- Al1 Ga1 N2(11-20) surface (P3m1), 9.4 Å thick film: HSE06@PBE calculated smallest direct gap 3.616 eV
- As1 Ga2 P1(110) surface (Pmc21), 3.4 Å thick film: HSE06@PBE calculated smallest direct gap 2.841 eV [measured: GaP0.5As0.5 (alloy, F-43m): smallest direct gap 2.04 eV (polycrystal, 1e+17 carriers per cm³, 300 K, electroreflectance)]
- hexagonal-diamond Ge (P63/mmc), (0001) surface, 6.6 Å film, hydrogen-capped: PBEsol calculated smallest direct gap 0.491 eV
- MgCdZn2S4 (Cm), (010) surface, 5.9 Å film: PBEsol calculated smallest direct gap 2.581 eV
- α-SnO: LDA (VWN) (remark: doubtful: the gap is so narrow that the bands may be crossed or inverted) calculated smallest direct gap 1.866 eV [measured: smallest direct gap 2.27 eV]
- Hf1 O4 Zr1(100) surface (Pmmn), 3.5 Å thick film: BLYP calculated smallest direct gap 3.716 eV
- Ga2 In1 N3(010) surface (Imm2), 20.0 Å thick film: HSE06@PBE calculated smallest direct gap 1.635 eV
- wurtzite AlN (P63mc), (10-10) surface, 16.2 Å film: HSE06@PBE calculated smallest direct gap 4.164 eV [measured: bulk AlN (2H, P63mc): band gap 6.2 eV (300 K)]
- Ge2SSe (P21/m), sheet, 3 layers: r2SCAN calculated smallest direct gap 1.417 eV [measured: bulk Ge2SSe (alloy, Pnma): smallest direct gap 1.38 eV (polarised absorption and photoreflectance)]
- Sn2SSe (Pmn21), (100) surface, 8.2 Å film: HSE06 calculated smallest direct gap 1.594 eV
- Cs1 Lu1 S2(11-20) surface (P63/mmc), 3.9 Å thick film: PBEsol calculated smallest direct gap 2.949 eV
- Ge1 O4 Si1(010) surface (P21/c), 8.6 Å thick film: HSE06@PBE calculated smallest direct gap 4.844 eV